Computed values

With PET-OMat-S (machine-learned potential), we obtain for TaCrAlC (space group P-3m1) a shear modulus (Hill average) of 112.8 GPa, a Young's modulus (Hill average) of 277.5 GPa, an elastic constant C11 of 318.1 GPa, an elastic constant C12 of 93.73 GPa, an elastic constant C13 of 109.5 GPa and an elastic constant C33 of 278.7 GPa.

With PBEsol, we obtain for monoclinic Zr2Nb3SiCN3 (space group #8) a density of 7.035 g/cm³, a mean distance to the nearest neighbour of 2.171 Å, a lattice constant a of 10.67 Å, a lattice constant b of 3.149 Å, a lattice constant c of 8.717 Å and a β of the conventional cell of 118.9 °.

With PBE, we obtain for tetragonal CaSc2CO2 (space group #139) an electron effective mass of 0.28 electron masses.

Calculations on a (11-20)-oriented surface of rhombohedral Sr2F3Cl (space group #160) (6.3 Å thick layer) with PBE yield a surface energy of 0.45 J/m².

In experiments on In2O3 (R-3c), the band gap is 3.0 eV (corundum type, approximate). Calculations on corundum-type In2O3 (space group R-3c) with PBEsol yield a theoretical widest gap near the Fermi level of 0.912 eV and a theoretical gap between filled and empty levels of 0.912 eV.

With PBEsol0, we obtain for rhombohedral As2FeAlO6 (space group #160) a magnetic moment of 0.50 μB per atom.

With PBE, we obtain for NaLiTaNbS6 (space group R3) a density of 3.951 g/cm³, a mean distance to the nearest neighbour of 2.390 Å, a lattice constant a of 6.524 Å, a lattice constant c of 16.97 Å, a mean distance from Li to its 6 nearest neighbours of 2.650 Å and a mean distance from Na to its 6 nearest neighbours of 2.837 Å.

With HSE06@PBE, we obtain for a (001)-oriented surface of orthorhombic GeSi3O8 (space group #71) (9.2 Å thick layer) a theoretical smallest direct gap of 4.033 eV.

Calculations on a neutral vacant gallium site (Va_Ga) (site 1 of 3) in trigonal InGa3Se3S (space group #156) (32 atoms per supercell) with PBE+D3(BJ) yield a mean outward shift of the defect site's first shell of neighbours of -0.588 Å and a largest shift of a host atom of 1.111 Å.

Calculations on an antimony substitutional on tellurium (Sb_Te) in cubic mercury telluride (HgTe) (space group #216) (1 in every 16 substituted) with PET-MAD-S 1.6 (machine-learned potential) yield a substitution energy of 0.95 eV.

With PBEsol, we obtain for a zirconium substitutional on hafnium (Zr_Hf) in D023 hafnium trialuminide (doped with 25% zirconium) a density of states within about 0.4 eV of the Fermi level of 0.300 states/eV per atom.

With PBE, we obtain for a neutral native arsenic interstitial (As_i) in orthorhombic GaIn3PAs3 (space group #38) (32 atoms per supercell) a largest shift of a host atom of 1.419 Å.

Calculations on tetragonal Cs2SnICl5 (space group #107) with PET-OMat-S (machine-learned potential) yield a shear modulus (Hill average) of 4.28 GPa, a Young's modulus (Hill average) of 10.90 GPa, a highest zone-centre vibration of the computed cell of 277.0 cm⁻¹, a Poisson's ratio (Hill average) of 0.274, a longitudinal speed of sound in a polycrystal of 2.011 km/s and a transverse speed of sound in a polycrystal of 1.122 km/s.

Calculations on a neutral vacant nitrogen site (Va_N) (next to 3 Al and 1 Ga) in monoclinic ScGaAl2N4 (space group #6) (32 atoms per supercell) with PBEsol (remark: doubtful) yield a net spin moment of the cell of 0.406 μB and a largest spin moment on one atom of 0.036 μB.

With HSE06@PBE, we obtain for a 2D sheet of monoclinic lithium tetrachlorogallate (LiGaCl4) (space group #12) (thickness of 3 layers) an ionization energy of 8.76 eV.

In experiments on Al0.2In0.8P (P63mc), the band gap is 1.8 eV (nanostructure, 300 K, broad cathodoluminescence peak assigned to the shell). With HSE06@PBE, we obtain for In4AlP5 (space group I-4) a theoretical band gap of 1.59 eV.

Calculations on cubic SrCaTi2O6 (space group #225) with GW (G0W0@PBE) yield a theoretical band gap of 3.41 eV.

Calculations on a chlorine substitutional on selenium (Cl_Se) in hexagonal tantalum diselenide (TaSe2) (space group #194) (1 in every 16 substituted) with PET-MAD-S 1.6 (machine-learned potential) (remark: doubtful: it includes the strain energy of another functional's geometry) yield a substitution energy of -0.75 eV.

Calculations on rhombohedral PbSnI6 (space group #146) with PET-OMAD-S+D3(BJ) (machine-learned potential) (remark: without LO-TO splitting) yield a highest zone-center phonon of 156 cm⁻¹.

Calculations on a neutral vacant oxygen site (Va_O) in trigonal manganese(II) metaphosphate (MnP2O6) (space group #162) (27-atom cell, μi = μi(pure element)) with PBEsol yield a formation energy of 5.09 eV.

With PBEsol, we obtain for a sheet of TiSn2Se6 a lattice constant a of 3.656 Å, a lattice constant b of 19.71 Å and a height between the outermost atoms of 3.227 Å.

Calculations on a 2D sheet of rhombohedral thallium(I) oxide (Tl2O) (space group #166) (1 layer thick) with optB86b-vdW yield an ionization energy of 4.96 eV.

Calculations on a gallium substitutional on magnesium (Ga_Mg) (site 2 of 2) in triclinic magnesium pyroborate (Mg2B2O5) (space group #2) (doped with 12.5% gallium) with HSE06 yield a theoretical widest gap near the Fermi level of 4.328 eV and a theoretical gap between filled and empty levels of 0.000 eV.

When ZrO2 (P42/nmc) is measured, the volume is 11.16 Å³/atom (diffraction). Calculations on tetragonal zirconia with rigid-ion Morse (force field) (remark: doubtful: this method may have relaxed the cell to another structure than the given one) yield a volume of 11.0 Å³ per atom.